DFT results

1. Ca5Pt2 (space group C2/c): DFT (r2SCAN) cell volume per atom 29.0 Å³ per atom
2. wolframite-type MnMoO4 (space group P2/c): r²SCAN+U+rVV10 cell volume per atom 11.3 Å³ per atom; vs measured: MnMoO4 (C2/m): volume 14.23 Å³/atom (diffraction)